DFT results

Al₅FeHo (113) surface in P4/mmm by r2SCAN => vacuum work function 4.03 eV
YCuI in P-3m1 by HSE06 => theoretical E$_g$ 0.00 eV
Hf$_2$MnSi$_2$ in P4/mbm by r2SCAN => B$_0$ 142 GPa
AlCa$_2$Zn$_7$ in P$\bar{4}$m2 by r2SCAN => shear modulus 24 GPa, Young's modulus E 65 GPa
Rb2B12H12 in Fm-3 by r2SCAN => volume 12.3 Å3/atom [experiment: volume = 12.28 Å³/atom (diffraction)]
Li2InAlTe4 in I-4 by HSE06 => theoretical smallest valence-to-conduction band separation at the same k-point 2.73 eV
Au$_5$Sc$_3$ in P4/mmm by r2SCAN => volume 18.6 Å3/atom
BaEuNbNdO$_6$ in P$\bar{1}$ by r2SCAN => E$_f$ -3.28 eV/atom
Al$_3$FeMn$_2$ (110) in P4/mmm by r2SCAN => surface energy 1.76 J/m^2
LiO$_8$ in R$\bar{3}$m by r2SCAN (remark: the magnetic order is undecided) => net magnetization 0.33 μB/atom
calcite-type BO$_3$Sc in R$\bar{3}$c by SCAN => E$_f$ -3.31 eV/atom
Fe$_4$MnTi (11$\bar{2}$1) in P$\bar{3}$m1 by r2SCAN => surface energy 2.34 J/m^2
Fe$_4$NbTi$_5$ (10$\bar{1}$1) in R$\bar{3}$m, NSP calculation by r2SCAN => vacuum work function 3.42 eV
V5Si3N in P63/mcm, (21-32) surface by r2SCAN => surface energy 2.49 J/m^2
Li$_5$PS in P6$_3$/mmc by HSE06 => theoretical smallest valence-to-conduction band separation at the same k-point 3.14 eV
perovskite MnO$_3$Y by r2SCAN => volume 11.3 Å3/atom [experiment: MnO3Y (P63cm): volume = 12.52 Å³/atom (200 K, diffraction)]